Simulation summary

According to r2SCAN+U, BaLaFeTiO6 (No. 216) has a volume per atom of 12 Å3/atom. Measurements on PbClF (P4/nmm) find a band gap of 5.2 eV (single crystal, reflection spectroscopy). At the r2SCAN level, matlockite (PbClF) (P4/nmm) shows a calculated Eg of 3.9 eV. According to r2SCAN, MgNi3InSe2 (R-3m) has a total magnetic moment per atom of 0.0 μ_B/atom. According to r2SCAN, Re2IrGa (P-3m1) (no spin) has a calculated Eg of 0.0 eV. According to r2SCAN, CoPd2Se4 (C2/m) has a formation enthalpy of -0.3 eV atom⁻¹. According to r2SCAN+U, KSrCrF6 (No. 173) has a formation enthalpy of -3.5 eV atom⁻¹. According to r2SCAN, EuPdBi (No. 62) has a B0 of 66 GPa. At the r2SCAN level, EuYCo2O6 (No. 26) shows a calculated minimum direct band gap of 0.28 eV.